{"compound": "ThAl2SrO6", "space_group": "No. 51", "method": "DFT (r2SCAN)", "calculated direct band gap [eV]": 4.72}
{"compound": "ZnLiP", "space_group": "No. 186", "method": "hybrid DFT (HSE06)", "calculated direct band gap [eV]": 2.04}
{"compound": "LaBaON", "space_group": "No. 14", "method": "DFT-PBE", "calculated direct band gap [eV]": 1.10}
{"compound": "BeLiBO3", "space_group": "No. 21", "method": "hybrid DFT (HSE06)", "calculated direct band gap [eV]": 8.77}
{"compound": "Zn3SiSb2Te2", "space_group": "No. 115", "method": "r2SCAN+rVV10", "calculated direct band gap [eV]": 0.41}
{"compound": "γ-WAg2O4", "method": "hybrid DFT (HSE06)", "calculated direct band gap [eV]": 3.36, "ρ [g/cm³]": 7.32, "energy relative to the most stable decomposition products [meV per atom]": 8, "experimental value": "band gap 3.21 eV (powder, diffuse reflectance); WAg2O4 (high-temperature, Pnn2): density 7.88 g/cm³"}
{"compound": "AlScCu2S4", "space_group": "No. 82", "method": "hybrid DFT (HSE06)", "calculated direct band gap [eV]": 2.83}
{"compound": "FeK2H5", "space_group": "No. 12", "method": "hybrid DFT (HSE06)", "calculated direct band gap [eV]": 2.90}
{"compound": "Sc5N3S3", "space_group": "Cm", "method": "hybrid DFT (HSE06)", "calculated direct band gap [eV]": 2.72}
{"compound": "Fe3LiO5", "space_group": "No. 4", "method": "r2SCAN+U", "calculated direct band gap [eV]": 2.28}
{"compound": "half-Heusler ZnNaAs", "method": "hybrid DFT (HSE06)", "calculated direct band gap [eV]": 0.68}
{"compound": "BeLiPS4", "space_group": "No. 112", "method": "hybrid DFT (HSE06)", "calculated direct band gap [eV]": 3.61}